wurtzite CdO (P63mc), -1% uniaxial strain along [1-100] by r2SCAN -> cell volume per atom 16.5 Å^3/atom [observed: unstrained CdO (Fm-3m): volume = 12.95 Å³/atom (diffraction)]
LiSrRhF6 (P312) by r²SCAN-L -> cell volume per atom 13.8 Å^3/atom
Bi2O3 (R-3c) by r²SCAN+D4 -> cell volume per atom 15.9 Å^3/atom [observed: Bi2O3 (P-421c): volume = 16.91 Å³/atom (diffraction)]
PtAu (P63/mmc) by SG4 -> cell volume per atom 15.9 Å^3/atom
HfTiAu2 (P4mm), at 2.5 GPa by r2SCAN -> cell volume per atom 17.8 Å^3/atom
TaNb2Cr2Mo (Cmmm), -1.2% biaxial strain in the (010) plane by CHGNet 0.3.0 (machine-learned potential) -> cell volume per atom 15.6 Å^3/atom
CdHg5S2Se4 (P1), -1% biaxial strain in the (001) plane by PET-MAD-S 1.6 (machine-learned potential) -> cell volume per atom 28.1 Å^3/atom
BeInAlSe4 (I-4) by mBEEF -> cell volume per atom 24.6 Å^3/atom
LiBC (P-6m2) by PET-OMAD-S (machine-learned potential) -> cell volume per atom 7.5 Å^3/atom
NiSi2 (Fm-3m), +1.5% biaxial strain in the (110) plane by MACE-MPA-0 (machine-learned potential) -> cell volume per atom 13.7 Å^3/atom [observed: unstrained NiSi2 (Fm-3m): volume = 13.17 Å³/atom (diffraction)]
MgHgZn2Te3Se (Cm) by r2SCAN -> cell volume per atom 29.8 Å^3/atom
4H-SiC (P63mc) by GFN1-xTB (tight binding) -> cell volume per atom 11.3 Å^3/atom [observed: SiC (51-layer polytype, R3m): volume = 10.34 Å³/atom (diffraction)]
IrGa2 (Fm-3m) by r2SCAN -> cell volume per atom 16.9 Å^3/atom [observed: IrGa2 (Cmcm): volume = 15.32 Å³/atom (diffraction)]
RbNa2AgS2 (Pnnm) by r2SCAN -> cell volume per atom 28.2 Å^3/atom
BaTi2N3 (Immm) by HSE03 -> cell volume per atom 13.2 Å^3/atom
LiH4WNS4 (I-4) by HSE06+D3 -> cell volume per atom 17.1 Å^3/atom